{"compound": "ZrGeO4", "space_group": "P2_1/m, monoclinic", "method": "PBE", "volume [Å³/atom]": 12, "experimental value": "ZrGeO4 (I41/a): volume = 10.41 Å³/atom (diffraction)"}
{"compound": "Pb2SnGe", "space_group": "P-4m2", "system": "-3% uniaxial strain along [110]", "method": "PET-OMAD-S (machine-learned potential)", "volume [Å³/atom]": 35}
{"compound": "SiO2", "space_group": "C222_1, orthorhombic", "system": "-1% biaxial strain in the (001) plane", "method": "BKS (force field)", "volume [Å³/atom]": 14, "experimental value": "unstrained SiO2 (C2221): volume = 15.08 Å³/atom (diffraction)"}
{"compound": "TiRh", "space_group": "P-6m2, hexagonal", "method": "PET-OMAD-S (machine-learned potential)", "volume [Å³/atom]": 15, "experimental value": "TiRh (P4/mmm): volume = 14.95 Å³/atom (diffraction)"}
{"compound": "orthorhombic ZnSnN2", "space_group": "Pna2_1, orthorhombic", "method": "LAK", "volume [Å³/atom]": 14}
{"compound": "GaAlO3", "space_group": "R3m, rhombohedral", "system": "-3% uniaxial strain along [1-100]", "method": "PET-MAD-S 1.6+D3(BJ) (machine-learned potential)", "volume [Å³/atom]": 10}
{"compound": "Ti2NbN3", "space_group": "P-3m1, trigonal", "system": "-1.5% uniaxial strain along [0001]", "method": "BLYP", "volume [Å³/atom]": 10}
{"compound": "C15 NbCo2", "space_group": "Fd-3m", "method": "PBEsol", "remark": "doubtful", "volume [Å³/atom]": 12, "experimental value": "volume = 12.95 Å³/atom (diffraction)"}